Calculated properties

Formula	Space group	System	Theory	Remark	Result	measured
Ga3PAs2	I-4m2, #119	-	r²SCAN	-	lowest zone-center optical phonon frequency (negative if imaginary) 76.44 1/cm	-
ordered Sn1.5Ge0.5C5	R3m, #160	-	PET-MAD-S 1.6 (machine-learned potential)	-	lowest zone-center optical phonon frequency (negative if imaginary) 25.61 1/cm	-
NaSnTe2	I4/mcm	-	optB86b-vdW	-	theoretical band gap 0.00 eV	-
NaCN (sodium cyanide)	R3m, #160	-	GGA-PBEsol	-	m_e* 1.03 m_e	-
MgRePd6	I4mm, #107	-	GGA-PBEsol	-	theoretical band gap 0.00 eV	-
MgZr3Ir2NiIn2	Amm2, #38	-	AM05	-	N(E) within ~0.2 eV of E_F 0.636 states/eV per atom	-
Ni2GeO4	Fd-3m	-3% uniaxial strain along [110]	HSE	-	D_calc 6.133 g/cm3; nearest-neighbor distance averaged over all atoms 1.848 Å; shortest Ge nearest-neighbour distance 1.767 Å; distance from Ge to its farthest first-shell neighbor 1.773 Å; mean lateral strain ε_lat 0.905 %	-
MgMn2GeO6	R3	-	r²SCAN	-	cell volume per atom 9.9 A^3/atom	-
Rb3K3Cd6AsP5	P31m, #157	-	r²SCAN	-	directional harmonic mean hole mass ⟨1/m_h*⟩⁻¹ 0.121 m_e	-
Pt2SSeTe2	R3m	-	DFT-LDA	-	theoretical band gap 0.00 eV	-
V3Se4Te2	P3m1	spins alternating (11-20) planes	rev-vdW-DF2	doubtful: the cells may differ in a second way, such as a distortion that only some of them made, so their differences needn't come from the stated change	energy relative to the ferromagnetically initialized configuration 9.39 meV per V atom	-
TiSnZrS3Se3	R3, #146	-	rev-vdW-DF2	-	cell volume per atom 23.3 A^3/atom	-
ordered In0.75Al0.25P0.75As0.25	P3m1, #156	-	r2SCAN+D4	-	cell volume per atom 24.7 A^3/atom	-
K6H4ClF	C2/m	-	GGA-PBEsol	-	theoretical band gap 3.43 eV	-
TaGe2 (tantalum digermanide)	Pnma, #62	-	HSE12	-	N(E) within ~0.4 eV of E_F 0.325 states/eV per atom	-
Co3PtAl4	Im-3m	-	PBEsol+DMFT	-	max. long-lived d moment (PM state) 0.351 Bohr magnetons; largest instantaneous d-electron local moment 1.354 Bohr magnetons; quasiparticle mass enhancement 1/Z 1.671	-
Sc5Ru4In	P4/mmm, #123	-	r2SCAN-L	-	N(E) within ~0.2 eV of E_F 0.592 states/eV per atom	-
NbSn3Se7Te	P3m1	-	PBEsol+DMFT	-	max. long-lived d moment (PM state) 0.312 Bohr magnetons; largest instantaneous d-electron local moment 1.734 Bohr magnetons; quasiparticle mass enhancement 1/Z 1.097	-
TaPd5Si	P4/mmm	-	LDA+SOC	-	N(E) within ~0.2 eV of E_F 0.734 states/eV per atom	-
Sr2CaIn2As4	C2/m	-	PET-MAD-S 1.6 (machine-learned potential)	-	lowest zone-center optical phonon frequency (negative if imaginary) 57.41 1/cm	-
ordered AlP0.375Sb0.625	P3m1, #156	-	PET-OMAD-S (machine-learned potential)	without LO-TO splitting	maximum zone-center phonon frequency (no LO-TO splitting) 415 1/cm	-
C5N4	R3c	+6.75% shear strain between [1-100] and [11-20]	HSE06+D3	doubtful	m_e* 2.26 m_e	-
ordered ZrPtSi0.25Ge0.75	Pm, #6	-	HISS	-	cell volume per atom 16.7 A^3/atom	-
ordered ZrS1.25Se0.5Te0.25	P3m1, #156	at a pressure of 4 GPa	rev-vdW-DF2	doubtful: the average over energy may be far from the value at the Fermi level itself, and can even change the other way	N(E) within ~0.4 eV of E_F 0.465 states/eV per atom	-
Hg3SeTe2	Cm, #8	Cm atomic arrangement	PBEsol0	-	theoretical band gap 0.57 eV	-
InC12	-	atomically thin sheet	WC	doubtful	work function Φ 3.57 eV	-
PbSnO3 (lead metastannate)	R-3, #148	in the CaSnO3 lattice	HSE12s	-	theoretical smallest valence-to-conduction band gap at the same k-point 3.363 eV	unstrained PbSnO3 (Fd-3m): band gap 2.8 eV (powder, UV-vis diffuse reflectance)
ordered Ti2Al0.5Ga0.5C	P-6m2, #187	-	r²SCAN	-	cell volume per atom 13.8 A^3/atom	-
ordered Al2Sn0.5Ge0.5Te	I-4, #82	+2.4% uniaxial deformation along [110]	GGA-PBEsol	-	theoretical smallest valence-to-conduction band gap at the same k-point 0.725 eV	-
Al6Se5S	P3m1	-	r2SCAN+D3(BJ)	-	cell volume per atom 24.3 A^3/atom	-
K5H4Br	R-3m, #166	-	vdW-DF	-	E_form -0.74 eV/atom	-
PbTiAs2O8	C2/m	-	DD-PBE0	-	theoretical smallest valence-to-conduction band gap at the same k-point 4.686 eV; median of the optical transition energies 9.385 eV	-